DFT results

* wurtzite SiGe (space group No. 186): PBEsol C33 189.9 GPa, C44 44.05 GPa, Hill-averaged Poisson ratio 0.222, empirical Vickers hardness estimate 8.446 GPa, longitudinal sound velocity v$_l$ (polycrystalline) 6.332 km s⁻¹, speed of sound (shear waves, polycrystal) 3.785 km s⁻¹
* trigonal Se: PBE C33 72.09 GPa, C44 14.01 GPa, Hill-averaged Poisson ratio 0.221, speed of sound (shear waves, polycrystal) 1.249 km s⁻¹ [measured: C33 83.6 GPa (at room temperature, on a single crystal), C44 14.8 GPa (trigonal, single crystal, 298 K), Poisson's ratio 0.27; Se (amorphous): transverse speed of sound 0.96 km/s (290 K)]
* 3R-WSe$_2$: GFN1-xTB (tight binding) (remark: doubtful: it relaxed to a cell whose proportions differ from the given one's by over 8%) C33 68.62 GPa, C44 17.98 GPa, Hill-averaged Poisson ratio 0.206
* Pb3SnTe4 (space group P4/mmm): PBE C33 103.8 GPa, C44 14.60 GPa, Hill-averaged Poisson ratio 0.238, longitudinal sound velocity v$_l$ (polycrystalline) 3.107 km s⁻¹, speed of sound (shear waves, polycrystal) 1.821 km s⁻¹, Debye characteristic temperature from elastic data 184.1 K
* hexagonal GaTe: LDA C33 32.67 GPa, C44 9.45 GPa, Hill-averaged Poisson ratio 0.244
* HfTiC$_2$ (space group No. 123): LDA C33 584.5 GPa, C44 175.6 GPa, Hill-averaged Poisson ratio 0.207, longitudinal sound velocity v$_l$ (polycrystalline) 7.465 km s⁻¹, speed of sound (shear waves, polycrystal) 4.537 km s⁻¹, Debye characteristic temperature from elastic data 672.0 K
* Cu$_2$InGaO$_4$ (space group No. 164): AM05+U C33 394.9 GPa, C44 19.64 GPa, Hill-averaged Poisson ratio 0.366, longitudinal sound velocity v$_l$ (polycrystalline) 5.542 km s⁻¹, speed of sound (shear waves, polycrystal) 2.547 km s⁻¹, Debye characteristic temperature from elastic data 370.1 K
* wurtzite InP: PBEsol C33 130.1 GPa, C44 26.54 GPa, Hill-averaged Poisson ratio 0.293, empirical Vickers hardness estimate 4.827 GPa, longitudinal sound velocity v$_l$ (polycrystalline) 4.785 km s⁻¹, speed of sound (shear waves, polycrystal) 2.589 km s⁻¹ [measured: InP (F-43m): Poisson's ratio 0.36, Knoop hardness 5.4 GPa, longitudinal speed of sound 5.13 km/s; InP (zincblende, F-43m): transverse speed of sound 3.103 km/s (300 K, one of two shear modes)]
* InGaSe$_2$ (space group No. 187), constrained to the InGaS$_2$ lattice: PBE+D3(BJ) C33 97.21 GPa, C44 17.79 GPa
* Ga$_2$AlSb$_3$ (space group No. 156): PBEsol C33 104.3 GPa, C44 26.60 GPa
* PbSc$_2$Te$_4$ (space group No. 166): LDA C33 53.50 GPa, C44 15.83 GPa, Hill-averaged Poisson ratio 0.267
* MgI$_2$ (space group No. 137): r2SCAN+D3(BJ) C33 14.25 GPa, C44 6.53 GPa, Hill-averaged Poisson ratio 0.297